DFT results

rock-salt SrTe (Fm-3m), +3% biaxial strain in the (001) plane / SevenNet-0 (machine-learned potential) / volume 40 Å^3/atom
Al₂InN₃ (Cc) / SevenNet-l3i5 (machine-learned potential) / volume 12 Å^3/atom
V₂WNbGe₈ (Pmmm) / PET-OMAD-S (machine-learned potential) / volume 15 Å^3/atom
Sn₄AuPdSb₄ (C222) / PBE / volume 27 Å^3/atom
AlTaZrC (P3̄m1) / PET-OMat-S (machine-learned potential) / volume 16 Å^3/atom
ZnHgSeTe (R3m) / Stillinger-Weber (force field) / volume 28 Å^3/atom
ZrSiO₄ (Cmmm) / PET-OMat-S+D3(BJ) (machine-learned potential) / volume 10 Å^3/atom; vs experimental value: ZrSiO4 (I41/amd): volume 10.99 Å³/atom (diffraction)
CuCo₅ (P6̄2m), +2.4% uniaxial deformation along [11̄00] / MEAM (force field) / volume 11 Å^3/atom
CoPdO₂ delafossite, at 6 GPa / PET-OMat-S (machine-learned potential) / volume 10 Å^3/atom
LaAgNCl (R3m) / WC / volume 20 Å^3/atom
Fe₂BiTiO₆ (R3) / PBEsol / volume 11 Å^3/atom
ordered Ni₂Si₀.₅Ge₀.₅ (P6̄m2) / r2SCAN / volume 11 Å^3/atom
rhombohedral AlLaO₃ / PBE / volume 11 Å^3/atom; vs experimental value: volume 10.85 Å³/atom (diffraction)
BAs (P6₃/mmc), ε_biax = -3% in the (0001) plane / r2SCAN+rVV10 / volume 17 Å^3/atom; vs experimental value: unstrained BAs (F-43m): volume 13.63 Å³/atom (diffraction)
ordered Hf₀.₅Zr₀.₅Cl₄ (P2), ε_biax = +2% in the (100) plane / MACE-MPA-0+D3(BJ) (machine-learned potential) / volume 29 Å^3/atom
BaSi (Cmcm) / PBEsol / volume 30 Å^3/atom; vs experimental value: volume 30.97 Å³/atom (diffraction)